Calculations on InB<sub>2</sub>Al<sub>3</sub>P<sub>6</sub> in Cm with PET-OMat-S (machine-learned potential) yield a volume of 18.2 Å3/atom.

With DFT (PBEsol), we obtain for TaNb3O10 in Cm a volume of 13.7 Å3/atom.

Calculations on GeSi<sub>3</sub> in R-3 with GFN1-xTB (tight binding) yield a volume of 20.6 Å3/atom.

With GFN1-xTB (tight binding), we obtain for Sn<sub>4</sub>Si<sub>3</sub>Ge<sub>5</sub> in Cm a volume of 26.1 Å3/atom.

Calculations on Mg<sub>2</sub>SSe in P4/mmm with DFT (PBEsol) yield a volume of 18.8 Å3/atom.

Calculations on Nb<sub>2</sub>CaSr<sub>5</sub>O<sub>8</sub> in I4/mmm with r2SCAN meta-GGA yield a volume of 14.8 Å3/atom.

With DFT (PBEsol), we obtain for rutile VO<sub>2</sub> in P4<sub>2</sub>/mnm a volume of 9.6 Å3/atom. As measured, VO2 (P42/mnm) has a volume of 9.77 Å³/atom (diffraction).

Calculations on CaSrBr<sub>4</sub> in R-3m with DFT-LDA yield a volume of 29.6 Å3/atom.

With DFT (PBEsol), we obtain for SrSi2 in P4132 a volume of 22.9 Å3/atom. Experimentally, it has a volume of 23.26 Å³/atom (diffraction).

Calculations on HfTi2NbN4 in C2/m with PET-OMat-S (machine-learned potential) yield a volume of 10.5 Å3/atom.

With r2SCAN meta-GGA, we obtain for Al<sub>3</sub>NiRu in I4mm a volume of 13.0 Å3/atom.

With MACE-MPA-0 (machine-learned potential), we obtain for PtNiCo<sub>2</sub>Nb<sub>2</sub>Si<sub>4</sub> in C222 a volume of 13.2 Å3/atom.

Calculations on Sn<sub>5</sub>Li<sub>2</sub> in P4/mbm with PET-MAD-S 1.6 (machine-learned potential) yield a volume of 23.5 Å3/atom. Measurements on it find a volume of 23.56 Å³/atom (diffraction).

Calculations on Ga<sub>4</sub>AlIn<sub>3</sub>As<sub>8</sub> in Pm with PET-OMAD-S (machine-learned potential) yield a volume of 24.7 Å3/atom.

With DFT (PBE), we obtain for LaIrSi3 in I4mm a volume of 18.3 Å3/atom. As measured, it has a volume of 18.04 Å³/atom (diffraction).

Calculations on SnBa<sub>2</sub> in Pnma with DFT (PBE) yield a volume of 44.8 Å3/atom.

With MACE-MPA-0 (machine-learned potential), we obtain for GaAuGeSe<sub>4</sub> in I-4 a volume of 25.9 Å3/atom.

With DFT-LDA, we obtain for Ta<sub>3</sub>CN<sub>2</sub> in R32 a volume of 10.6 Å3/atom.

Calculations on Bi2Sb2STeSe4 in #6 with PBE+D3(BJ) yield a volume of 27.8 Å3/atom.

Calculations on Ga2AlAs3 in Imm2 with r2SCAN meta-GGA yield a volume of 22.8 Å3/atom.

Calculations on AuPTeI in Pmc2<sub>1</sub> with optB88-vdW yield a volume of 28.3 Å3/atom.

Calculations on rock salt PbTe with r2SCAN meta-GGA yield a volume of 34.9 Å3/atom. As measured, it has a volume of 33.60 Å³/atom (diffraction).

With DFT (PBEsol), we obtain for Ni<sub>2</sub>RuSi<sub>6</sub> in Immm a volume of 13.5 Å3/atom.

Calculations on NbTa<sub>2</sub>Hf<sub>2</sub>CN<sub>4</sub> in Cm with DFT (PBEsol) yield a volume of 11.0 Å3/atom.